Q: What does hybrid DFT (HSE06) give for MgZrO3 (R-3)?
A: The calculated energy gap is 6.31 eV.

Task: estimate the OFR2 result for a (0 1 0)-oriented Mg2CuNiGe2 surface (Ibam) (t_film = 12.3 Å).
Answer: calculated energy gap 0.00 eV

Task: estimate the HSEsol result for the (010) surface of BaAs3 (P21/c) (7.8 Å film) (remark: doubtful: the gap is so narrow that the bands may be crossed or inverted).
Answer: calculated energy gap 0.12 eV

Q: What does mBEEF give for Ta2W (I4/mmm)?
A: The calculated energy gap is 0.00 eV.

Task: estimate the HSE06+D3(BJ) result for Ba4Cd4P4Br3Cl (R3m).
Answer: calculated energy gap 2.03 eV

Q: What does hybrid DFT (HSE06) give for a (0 1 0)-oriented MgSnZn2O4 surface (Cm) (t_film = 6.7 Å)?
A: The calculated energy gap is 3.20 eV.

Q: What does DFT (PBEsol) give for a (11-20)-oriented Rh3Cu surface (P-6m2) (t_film = 6.7 Å)?
A: The calculated energy gap is 0.00 eV.

Task: estimate the rVV10 result for a nanosheet of CaSn2S5 (Pmmn) (3-layer slab).
Answer: calculated energy gap 1.01 eV

Task: estimate the hybrid DFT (HSE06) result for a (0 1 0)-oriented AgGaS2 surface (Pna21) (t_film = 4.0 Å).
Answer: calculated energy gap 3.50 eV
Experiment gives AgGaS2 (Pna21) a band gap of 2.7 eV (nanostructure, 295 K, optical absorption).

Q: What does HISS give for PdFe4Ni2 (P-1)?
A: The calculated energy gap is 0.00 eV.

Task: estimate the HSE03 result for a (1 1 0)-oriented Sr3Mg2Au3Sn surface (Amm2) (t_film = 8.2 Å).
Answer: calculated energy gap 0.00 eV

Q: What does HSE12+SOC give for TaVW4 (P4/mmm)?
A: The calculated energy gap is 0.00 eV.

Q: What does DFT (PBEsol) give for a (1 0 0)-oriented AuAl surface (Pnma) (t_film = 6.2 Å)?
A: The calculated energy gap is 0.00 eV.
In the lab, bulk AuAl (phase not stated) shows a band gap of 0 eV (metallic, no gap).

Q: What does DFT (r2SCAN) give for the (110) surface of ScHfAu4 (P4/mmm) (9.9 Å film)?
A: The calculated energy gap is 0.00 eV.

Q: What does r2SCAN+SOC give for BaAuGa2 (Cmcm)?
A: The calculated energy gap is 0.00 eV.

Task: estimate the DFT (r2SCAN) result for Ruddlesden-Popper Sr2HfO4.
Answer: calculated energy gap 4.29 eV